DFT results

[DFT-PBE] hcp Ru (remark: without LO-TO splitting): highest Γ-point phonon frequency = 252 1/cm
[SevenNet-0 (machine-learned potential)] CaTa2O6 (Fm-3m): longitudinal sound speed in the polycrystalline material = 7.195 km/s, transverse sound velocity vt of the polycrystalline aggregate = 3.972 km/s, Debye temperature (elastic) = 548.2 K
[PBEsol+D3(BJ)] w-BN (P63mc, no. 186): volume per atom = 5.8 Å³ per atom; vs measured: BN (F-43m): volume 5.91 Å³/atom (diffraction)
[PET-OMat-S (machine-learned potential)] PbSnSeTe (R3m), -2.4% biaxial strain in the (0001) plane (remark: without LO-TO splitting): highest Γ-point phonon frequency = 139 1/cm
[DFT-r2SCAN] InAl4Sb5 (R3m, no. 160), at 1 GPa (remark: doubtful: two programs disagree under PBEsol): electron effective mass = 0.30 m_0
[SCAN] GeBi2Te4, two-dimensional crystal, +2% uniaxial strain along a shortest lattice vector: electron effective mass = 0.10 m_0
[GFN1-xTB (tight binding)] Mo2CoS4 (C2/m): volume per atom = 16.0 Å³ per atom; vs measured: volume 15.82 Å³/atom (diffraction)
[DFT-PBE] SrTaRu2Si2 (P4mm, no. 99): volume per atom = 20.2 Å³ per atom
[GFN1-xTB (tight binding)] CoNi3Si4 (Pmc21, no. 26), +1.6% biaxial strain in the (001) plane (remark: doubtful: it relaxed to a cell whose proportions differ from the given one's by over 8%): volume per atom = 13.6 Å³ per atom
[DFT-PBEsol] face-centered cubic Ir: bulk modulus K = 391 GPa; vs measured: bulk modulus 383 GPa (fcc, powder, 300 K, diamond-anvil cell x-ray diffraction)
[optB88-vdW] Ta2CrCN2 (P-6m2, no. 187), on the lattice of Ta2WCN2 (remark: doubtful): calculated bandgap energy = 0.00 eV
[GFN1-xTB (tight binding)] GeSi2N4 (Pm): directional harmonic mean hole mass ⟨1/mh*⟩⁻¹ = 1.982 m_0